Computed values

Ba2Sc2O5 (Ima2) was studied in HSE06 hybrid DFT, where its computed bandgap equals 4.18 eV.

Within HSE06 hybrid DFT, TlGe3SbTe5 (Cm) is found to have a computed bandgap of 0.60 eV.

Within r2SCAN meta-GGA, Rb2Zn5Sb4 (Cmcm) is found to have a computed bandgap of 0.00 eV.

Within HSE06 hybrid DFT, Ca3Ti2O7 (Cmc21) is found to have a computed bandgap of 4.06 eV. When it is measured, the band gap is 3.94 eV (single crystal, 300 K, optical absorption).

Within G0W0 with spin-orbit coupling, cesium cadmium telluride (Cs2Cd3Te4) (Ibam) is found to have a computed bandgap of 2.76 eV. Measurements on it find a band gap of 2.45 eV (single crystal, direct, undoped).

ZrSi26C27 (F-43m) was studied in an optimally tuned hybrid with spin-orbit coupling, where its computed bandgap equals 2.42 eV.

Within an optimally tuned hybrid with spin-orbit coupling, Cu2MgSiSe2S2 (C2) is found to have a computed bandgap of 2.78 eV.

Within r2SCAN meta-GGA, silver nickel oxide (Ag3NiO6) (P2/m) is found to have a computed bandgap of 0.00 eV.

ZnInAsTe (R3m) was studied in HSE06 hybrid DFT, where its computed bandgap equals 1.01 eV.

Within r2SCAN meta-GGA, hexagonal FeSn is found to have a computed bandgap of 0.00 eV. Experimentally, it has a band gap of 0 eV (metallic, no gap).

Within r2SCAN meta-GGA, PdTi15S32 (R3m) is found to have a computed bandgap of 0.22 eV.

calcium rhodium oxide (CaRh2O4) (Pnma) was studied in HSE06 hybrid DFT, where its computed bandgap equals 2.77 eV.

Within r2SCAN meta-GGA, Zr2Ni3 (Cmcm) is found to have a computed bandgap of 0.00 eV.

Within HSE06 hybrid DFT, lithium neodymium oxide (LiNdO2) (P21/c) (remark: 4f levels left out) is found to have a computed bandgap of 5.07 eV.

magnesium titanium niobium oxide (Mg4Ti5NbO16) (P1) was studied in r2SCANh, where its computed bandgap equals 1.17 eV.

Within r2SCAN+rVV10, magnesium cadmium telluride (Mg2CdTe3) (Cc) is found to have a computed bandgap of 2.40 eV.